CuAu-type CuInS2: calculated and measured properties

### Lattice constant c
| source | value | notes |
|---|---|---|
| r²SCAN | 5.488 Å | calculated |
| HSE | 5.523 Å | calculated |
| GGA-PBEsol | 5.451 Å | calculated |
| measured | 5.498 Å | single crystal, single-crystal X-ray diffraction |

### Lattice constant a
| source | value | notes |
|---|---|---|
| HSE | 3.949 Å | calculated |
| GGA-PBEsol | 3.903 Å | calculated |
| r²SCAN | 3.932 Å | calculated |
| measured | 3.932 Å | single crystal, single-crystal X-ray diffraction |